Computed values

r²SCANh run on B₆Ca₁₀Ge₁₆O₅₁ (Pba2) finished: calculated Eg^dir = 4.88 eV
PBE0 run on BaO₄S (Pnma) finished: calculated Eg^dir = 8.90 eV
PBE run on AsK₃Nb₂Se₁₁ (Cc) finished: calculated Eg^dir = 1.25 eV
PBE run on Bi4GeTe7 (P-3m1) finished: calculated Eg^dir = 0.68 eV; vs experiment: band gap = 0.17 eV (layered, alternating Bi2Te3 quintuple and GeBi2Te4 septuple layers, PbBi4Te7 type, single crystal, 23 K, ARPES)
r²SCANh run on K₂PdSe₁₀ (Pbam), cell and ions relaxed in r2SCAN+rVV10 finished: calculated Eg^dir = 1.56 eV
SCAN run on sellaite (F₂Mg) finished: calculated Eg^dir = 8.06 eV; vs experiment: band gap = 12.4 eV (reflectance)
HSE06 run on chalcopyrite As₂SnZn finished: calculated Eg^dir = 0.67 eV; vs experiment: band gap = 0.7 eV (polycrystal, thermal gap from Arrhenius slope of high-temperature conductivity)
r²SCAN0 run on CdTe, cell and ions relaxed in r2SCAN+rVV10 finished: calculated Eg^dir = 2.47 eV; vs experiment: band gap = 1.51 eV (single crystal, 300 K, optical absorption)
HSE06 run on rock salt FNa (Fm3̄m), at the r2SCAN geometry finished: calculated Eg^dir = 8.64 eV; vs experiment: band gap = 12.0 eV (rock-salt, approximate)
HLE17 run on GeP₄Rb₄Se₁₂ (Pca2₁), cell and ions relaxed in r2SCAN+rVV10 finished: calculated Eg^dir = 1.50 eV
HSE06 run on MgS (F4̄3m) finished: calculated Eg^dir = 4.53 eV
HSE06+D3 run on B20 RuGe (P213) finished: calculated Eg^dir = 0.72 eV; vs experiment: band gap = 0.15 eV (B20 cubic, ceramic, electrical resistivity)
r²SCAN+D4 run on vacancy-ordered double perovskite Br₆Rb₂Te (Fm3̄m) finished: calculated Eg^dir = 2.38 eV
HSEsol run on half-Heusler NiSnTi finished: calculated Eg^dir = 1.61 eV
HSE06+D3 run on perovskite EuMnO₃ finished: calculated Eg^dir = 2.03 eV
PBE0 run on Co₃S₄ (Fd3̄m) finished: calculated Eg^dir = 2.99 eV